Simulation summary

Crystal	Space group	System	lab value	Theory	Result
Cd1 O5 Si1 Sn1	C2/c	-2.4% uniaxial strain parallel to [001]	-	HSEsol	calculated minimum direct band gap 4.164 eV
Br4 Ga1 I2 Mg1 Tl1	C2	at the lattice parameters of TlMgInI₂Br₄	-	HSE06 hybrid DFT	calculated minimum direct band gap 2.805 eV
ZnIn2Se4	P-42m	+2% biaxial strain in the (001) plane	unstrained ZnIn2Se4 (phase not stated): smallest direct gap 2.0 eV	HISS	calculated minimum direct band gap 2.168 eV; elastic strain energy 3.900 meV per atom; mean biaxial stress (tension positive) 1.115 GPa
Cd1 Hg2 Se2 Te1	Imm2	at the lattice parameters of MgHg₂Se₂Te	-	HSE06 hybrid DFT	calculated minimum direct band gap 0.321 eV
Ag1 Ba4 Li3 Sb4	Imm2	-	-	r2SCAN meta-GGA	calculated minimum direct band gap 1.093 eV
Mg1 O2 Zn1	R3m	uniaxial [11-20] strain of -4.5%, laterally clamped	Mg1 O2 Zn1 (alloy, P63mc): band gap 4.5 eV (film)	DFT (PBEsol)	calculated minimum direct band gap 1.605 eV
Ca2 La1 Se6 Ta1	R-3	-	-	TPSSh	calculated minimum direct band gap 1.304 eV
Mg2SeTe	P3m1	-	-	DFT-LDA	calculated minimum direct band gap 1.674 eV
Hf1 Pt1 S2 Se2	C2/m	-	-	HSE06 hybrid DFT	calculated minimum direct band gap 1.343 eV; mh* (harmonic average over directions) 0.368 m_e
2H-SiC	-	+1.6% uniaxial strain parallel to [1-100]	unstrained SiC (cubic, F-43m): smallest direct gap 6.0 eV (300 K)	SCAN	calculated minimum direct band gap 4.354 eV
zinc-blende BP	F-43m	-3.6% biaxial strain in the (111) plane	BP (F-43m): smallest direct gap 4.25 eV (film, photo- and electroreflectance)	HSE06 hybrid DFT	calculated minimum direct band gap 3.698 eV
Hg1 Rb2 Se4 Si1	I-42m	-	-	HISS	calculated minimum direct band gap 3.326 eV; mh* (harmonic average over directions) 1.274 m_e; Hill shear modulus 10.40 GPa; Hill Young's modulus EH 27.02 GPa; single-crystal elastic constant C11 37.65 GPa; single-crystal elastic constant C12 11.86 GPa
Ba2 Ca2 O1 P2	I4/mmm	-	-	SCAN	calculated minimum direct band gap 0.838 eV
In1 O4 V1	Cmcm	-1.5% (100) biaxial strain	-	r2SCAN meta-GGA	calculated minimum direct band gap 3.578 eV
Ag2 Cd1 Ge1 S2 Se2	Fmm2	-	-	Hartree-Fock	calculated minimum direct band gap 7.467 eV
C3 Si2 Zr1	Pmm2	-	-	HSE06 hybrid DFT	calculated minimum direct band gap 1.607 eV
Al2 As1 P1	Pmc2₁	+1.5% uniaxial strain parallel to [100]	-	HSE06 hybrid DFT	calculated minimum direct band gap 2.315 eV
Cs1 Li1 Te1	Pnma	-	-	HSE06 hybrid DFT	calculated minimum direct band gap 3.066 eV
Nb1 O4 Y1	I4₁/amd	applied [100]–[001] shear of +4.5%	unstrained Nb1 O4 Y1 (C2/c): optical gap 4.4 eV (luminescence excitation spectrum)	rMGGAC	calculated minimum direct band gap 4.747 eV
CaSiN2	I-42d	-	CaSiN2 (orthorhombic, Pbca): optical gap 4.16 eV (approximate value, diffuse reflection spectrum)	evGW0@r2SCAN	calculated minimum direct band gap 6.314 eV
I4 K1 Na1 Tl2	P2/m	+1.5% uniaxial strain parallel to [100]	-	revM11	calculated minimum direct band gap 7.667 eV
Mg2AgInSe4	I-42m	at 4 GPa	-	r2SCAN0	calculated minimum direct band gap 3.335 eV
Ag1 Ca1 Se4 Sr1 Y1	P2/m	-0.8% (001) biaxial strain	-	PBE0	calculated minimum direct band gap 2.888 eV
MgGa2Te3Se	P1	-	-	DFT-LDA	calculated minimum direct band gap 1.373 eV